orthorhombic TiMo2Co (Imm2, orthorhombic)
functional: DFT (PBEsol)
mean atomic volume: 14.1 Å³ per atom

rhombohedral La2Ru3Pt (R-3m, rhombohedral)
functional: DFT (PBEsol)
remark: without LO-TO splitting
maximum zone-center phonon frequency (no LO-TO splitting): 235 cm-1

Ba2MgBi2 (Cmc21)
functional: HSE06 hybrid DFT
computed smallest valence-to-conduction band gap at the same k-point: 0.913 eV

tetragonal Cd4SnSb (P4/mmm, tetragonal)
functional: DFT (PBEsol)
average DOS within approximately ±0.2 eV of the Fermi level: 0.473 states/eV per atom
ħω_p (directional average): 5.331 eV
ħω_p,ab: 4.806 eV
c-axis unscreened plasma energy: 6.249 eV
(ρλ)_avg over directions: 15.61 10⁻¹⁶ Ω m²
resistivity–mean free path product in the basal plane: 19.59 10⁻¹⁶ Ω m²

orthorhombic La2OS2 (Ibam, orthorhombic)
functional: r2SCAN meta-GGA
effective mass of electrons: 0.46 m₀

monoclinic Y6C3SeS2 (C2/m, monoclinic)
functional: r2SCAN meta-GGA
mean atomic volume: 19.4 Å³ per atom

Pd9Ag2Au (P-3m1)
functional: HSE06 hybrid DFT
average DOS within approximately ±0.4 eV of the Fermi level: 0.699 states/eV per atom
maximum zone-centre vibrational frequency of the computational cell: 206.6 cm-1
energy relative to the composition-weighted average of Pd3Ag and Pd3Au in their Pm-3m forms: -3.387 meV/atom

orthorhombic TiGeO4 (Cmmm, orthorhombic), external pressure of 10 GPa
functional: DFT-LDA
computed smallest valence-to-conduction band gap at the same k-point: 1.284 eV

trigonal ZrCo2P2 (P-3m1, trigonal)
functional: DFT (PBEsol)
formation energy: -1.04 eV/atom

monoclinic BaC2 (C2/c, monoclinic)
functional: r2SCAN meta-GGA
K_0: 41 GPa

rhombohedral ordered In0.6Ga0.4As0.2Sb0.8 (R3m, rhombohedral)
functional: HSE06 hybrid DFT
mean atomic volume: 31.2 Å³ per atom

HfGe2 (Cmcm), +2% uniaxial strain along [001], other dimensions held
functional: MACE-MPA-0 (machine-learned potential)
lowest zone-center optical phonon frequency (negative if imaginary): 76.61 cm-1

rhombohedral ordered MgS0.5Se0.5 (R-3m, rhombohedral)
functional: PET-OMAD-S (machine-learned potential)
direction-averaged lattice contribution to the thermal conductivity at 300 K: 5.202 W/m·K
lattice thermal conductivity perpendicular to the c axis at 300 K: 5.078 W/m·K
κ_L along the c axis at 300 K: 5.451 W/m·K
κ_l,avg (300 K, no isotope scattering): 5.344 W/m·K

tetragonal Cr8Al3B (P422, tetragonal), same cell size and shape as W8Al3B
functional: MS1
computed E_gap: 0.00 eV

cubic PdAl2 (Fm-3m, cubic)
functional: DFT (PBEsol)
average DOS within approximately ±0.4 eV of the Fermi level: 0.404 states/eV per atom

chalcopyrite AgGaSe2 (I-42d), +2.4% uniaxial strain along [110]
functional: optB86b-vdW
E(ε) − E(0): 2.079 meV/atom
longitudinal stress in uniaxial tension (+) or compression (−): 1.117 GPa

tetragonal Ga2SbS4 (I4/m, tetragonal), biaxially strained by +0.8% in the (001) plane
functional: MACE-MPA-0 (machine-learned potential)
E(ε) − E(0): 0.295 meV/atom
mean biaxial stress (tension positive): 0.223 GPa

tetragonal YScSbAsO8 (I-4m2, tetragonal)
functional: DFT (PBEsol)
Voigt–Reuss–Hill shear modulus: 56.54 GPa
isotropic Young's modulus in the Voigt–Reuss–Hill (VRH) scheme: 150.2 GPa
second-order elastic constant C11: 238.6 GPa
second-order elastic constant C12: 71.68 GPa
second-order elastic constant C13: 103.3 GPa
second-order elastic constant C33: 288.0 GPa

rock-salt PbSe (Fm-3m), -1.2% uniaxial strain along [111]
functional: DFT (PBEsol)
mean atomic volume: 28.3 Å³ per atom
expt.: unstrained PbSe (Fm-3m): volume = 28.45 Å³/atom (120 K, diffraction)

SnTi2Te6 (P-31m)
functional: r²SCAN+D3(BJ)
mean atomic volume: 29.1 Å³ per atom

tetragonal CuTaAl6 (P4/mmm, tetragonal)
functional: DFT (PBEsol)
average DOS within approximately ±0.2 eV of the Fermi level: 0.523 states/eV per atom

W3Mo (Pmm2)
functional: HSE06 hybrid DFT
computed E_gap: 0.00 eV

orthorhombic MgScTiCSn (Pmmm, orthorhombic)
functional: DFT (PBEsol)
mean atomic volume: 16.5 Å³ per atom

orthorhombic TaNi (Cmcm, orthorhombic)
functional: HSE06 hybrid DFT
formation energy: -0.13 eV/atom